Crystal	Space group	System	Method	Remark	Result	observed
BiPTe3	R3m	-	r2SCAN+rVV10	-	calculated E$_{gap}$ 0.4 eV	-
Zr$_2$I$_5$Br	Amm2, No. 38	-	HSE06+D3(BJ)	doubtful	reciprocal of the direction-averaged inverse hole effective mass 0.342 m0	-
AlSrB$_2$O$_6$	R-3, No. 148	at 2 GPa	DFT (r2SCAN)	-	density of states within about 0.2 eV of the Fermi energy 0.770 states/eV per atom	-
SnIr	R-3m, No. 166	-	OFR2	-	formation energy 0.1 eV per atom	-
Sc$_2$YS$_3$	P-3m1, No. 164	-2% uniaxial strain along [11-20]	mTASK	-	density of states within about 0.2 eV of the Fermi energy 0.432 states/eV per atom	-
MgCd7O8	Cm	-	PBE0@PBE	-	calculated lowest direct band-gap energy E$_{dir}$ 1.980 eV	-
C$_2$N$_2$S	Pbca, No. 61	+3% biaxial strain in the (100) plane	r2SCAN+D3(BJ)	-	cell parameter a 6.439 angstrom; unit cell dimension b 12.62 angstrom; unit cell dimension c 8.682 angstrom; density ρ 1.584 g/cc; ⟨d$_{NN}$⟩ 1.264 angstrom; minimum first-shell coordination distance d$_{min}$ of N 1.157 angstrom	C2N2S (Pbca): a = 6.87, b = 12.84, c = 8.56 Å (diffraction, on the paper's own axes)
2H-copper(I) chromite	-	+1.5% biaxial strain in the (0001) plane	MACE-MPA-0 (machine-learned potential)	-	volume 12 Å³/atom	unstrained CuCrO2 (P63/mmc): volume 10.92 Å³/atom (diffraction)